DFT results

crystal & space group & system & method & result & measured \\
\hline
VW$_{7}$ & R$\bar{3}$m, #166 & - & the bands' velocities (r²SCAN, with PBEsol's spin-orbit correction) & plasma energy in r2SCAN, with any correction for spin-orbit coupling 5.88 eV & - \\
Rb$_{3}$TlO$_{3}$ & P2$_{1}$/c, #14 & - & r²SCAN+rVV10 & volume 22.3 Å³ per atom & - \\
HfTa$_{4}$Re$_{5}$ & P4/mmm, #123 & - & Ziman's formula (on r²SCAN's electron-phonon coupling, with PBEsol's spin-orbit correction) & rise of the phonon-limited resistivity with temperature at 300 K 0.366 % per K & - \\
Zn$_{2}$VN$_{3}$ & Cmc2$_{1}$, #36 & start: r²SCAN & G₀W₀@r²SCAN & least direct gap by G0W0 from r2SCAN 2.58 eV; excess of the least direct gap over the band gap by G0W0 from r2SCAN 0.21 eV & Zn2VN3 (alloy, P63mc): band gap = 2.15 eV (film, optical transmittance edge) \\
C2F6 & C2/m & - & rev-vdW-DF2 & formation energy -1.72 eV per atom & - \\
Ba4HfO6 & R-3c & - & r²SCAN & shear modulus 40 GPa; Young's modulus 102 GPa & - \\
ordered CaGe$_{0.5}$Si$_{0.5}$N$_{2}$ & I$\bar{4}$2m, #121 & - & HSE06 & computed band gap 2.09 eV & - \\
LiSrMgSiN3 & C2/m & - & r²SCAN & lattice thermal conductivity in its best direction at 300 K by the Boltzmann equation in r2SCAN 8.33 W/(m K) & - \\